Computed values

compound  symmetry  system  theory  remark  result  lab value
NiZrGe2Si2  #5  -  WC  -  density of states within about 0.2 eV of the Fermi level 0.508 states/eV per atom  -
NbVSiN  #160  at 3 GPa  WC  -  density of states within about 0.2 eV of the Fermi level 0.950 states/eV per atom; mean Fermi velocity 2.978 10⁵ m/s  -
ordered ReS1.5Te0.5  #156  -  DFT-LDA  -  density of states within about 0.2 eV of the Fermi level 0.805 states/eV per atom; largest spin moment on one atom 0.000 μB  -
ordered Zr0.5Ti0.5Si  #25  -  DFT (PBE)  -  density of states within about 0.2 eV of the Fermi level 0.530 states/eV per atom; mean Fermi velocity 4.233 10⁵ m/s  -
AlCuCo  #216  -  DFT (PBE)  -  density of states within about 0.2 eV of the Fermi level 1.023 states/eV per atom; mean Fermi velocity 2.585 10⁵ m/s; spin polarisation near the Fermi level -40.62 %; largest spin moment on one atom 0.668 μB  -
Al2NiTi  #139  -  r2SCAN meta-GGA  -  density of states within about 0.2 eV of the Fermi level 0.639 states/eV per atom; mean Fermi velocity 3.190 10⁵ m/s; spin polarisation near the Fermi level 47.79 %; largest spin moment on one atom 1.183 μB  -
SnGe9  R3m  -  WC  doubtful  density of states within about 0.2 eV of the Fermi level 0.045 states/eV per atom  -
MoZrN2  #164  +3% biaxial strain in the (11-20) plane, other dimensions held  DFT (PBEsol)  -  density of states within about 0.2 eV of the Fermi level 0.324 states/eV per atom; energy relative to the unstrained cell 44.15 meV/atom; mean in-plane stress, positive in tension 20.35 GPa  -
SnInAg7Au  #6  -  DFT-LDA  -  density of states within about 0.2 eV of the Fermi level 0.314 states/eV per atom  -
BiHfCl  -  2D form, +2% biaxial strain in its plane  PW91  -  density of states within about 0.2 eV of the Fermi level 0.602 states/eV per atom; mean in-plane stress, positive in tension 1.820 N/m  -
TaMoS2Se2  #156  -  r2SCAN meta-GGA  -  density of states within about 0.2 eV of the Fermi level 0.412 states/eV per atom  -
PbGaCr6  #200  -  revPBE  -  density of states within about 0.2 eV of the Fermi level 0.831 states/eV per atom  -
LaRhAs  I41md  +3% uniaxial strain along [110]  SCAN  -  density of states within about 0.2 eV of the Fermi level 0.538 states/eV per atom  -
PtSeTe  P3m1  -  r²SCAN+D3(BJ)  -  density of states within about 0.2 eV of the Fermi level 0.287 states/eV per atom; mean Fermi velocity 5.062 10⁵ m/s  -
PdNi5  P-6m2  -  revPBE  -  density of states within about 0.2 eV of the Fermi level 2.068 states/eV per atom; spin polarisation near the Fermi level -82.39 %; largest spin moment on one atom 0.730 μB  -
MoW2Si6  #12  +1.5% biaxial strain in the (001) plane, other dimensions held  DFT (PBEsol)  -  density of states within about 0.2 eV of the Fermi level 0.098 states/eV per atom; energy relative to the unstrained cell 10.47 meV/atom; mean in-plane stress, positive in tension 8.150 GPa  -
Zr5C2N3  #166  -  rVV10  -  density of states within about 0.2 eV of the Fermi level 0.254 states/eV per atom  -
TiWO4  #187  -  vdW-DF2  doubtful  density of states within about 0.2 eV of the Fermi level 0.153 states/eV per atom  -
SnCoLa2O6  #123  at 6 GPa  vdW-DF-C09  doubtful: the k-mesh, or the interpolation on it, may be too coarse  density of states within about 0.2 eV of the Fermi level 0.169 states/eV per atom; spin polarisation near the Fermi level -20.56 %  -
VTiBa2S6  #164  +0.75% biaxial strain in the (11-20) plane  DFT-LDA  doubtful  density of states within about 0.2 eV of the Fermi level 0.333 states/eV per atom  -
Ga3InN3Sb  #25  -  r2SCAN meta-GGA  -  density of states within about 0.2 eV of the Fermi level 0.118 states/eV per atom  -
PtNi  #166  +1% biaxial strain in the (0001) plane  DFT-LDA  -  density of states within about 0.2 eV of the Fermi level 1.663 states/eV per atom; mean Fermi velocity 3.030 10⁵ m/s; spin polarisation near the Fermi level -64.80 %; largest spin moment on one atom 0.764 μB  unstrained Ni0.5Pt0.5 (alloy, Fm-3m): ordered moment 0.28 μB (for Ni, magnetic diffuse neutron scattering)
AuNiSn2  P-3m1  -  r²SCAN+rVV10  -  density of states within about 0.2 eV of the Fermi level 0.442 states/eV per atom; mean Fermi velocity 7.575 10⁵ m/s  -
AlWN2  #156  -1.5% biaxial strain in the (0001) plane  DFT (PBEsol)  -  density of states within about 0.2 eV of the Fermi level 0.658 states/eV per atom; mean Fermi velocity 2.447 10⁵ m/s  -